Calculated properties

At the DFT-PBEsol level, CuInSe₂ (copper indium selenide) (P4̄m2, #115) shows a volume of 24.1 Å³/atom. Experiment gives CuInSe2 (I-42d) a volume of 24.30 Å³/atom (293 K, diffraction). At the DFT-r2SCAN level, MgAlGaSe₄ (magnesium aluminum gallium selenide) (P2, #3) (2/2 superlattice) shows a volume of 25.3 Å³/atom. At the DFT-PBEsol level, Li₂LaBiSe₄ (lithium lanthanum bismuth selenide) (P2/m, #10) shows a volume of 24.2 Å³/atom. According to PET-MAD-S 1.6+D3(BJ) (machine-learned potential), Br₂CsF₄HfRb (Cm, #8) (1/1 superlattice) (remark: doubtful: it relaxed to a cell whose proportions differ from the given one's by over 8%) has a volume of 25.0 Å³/atom.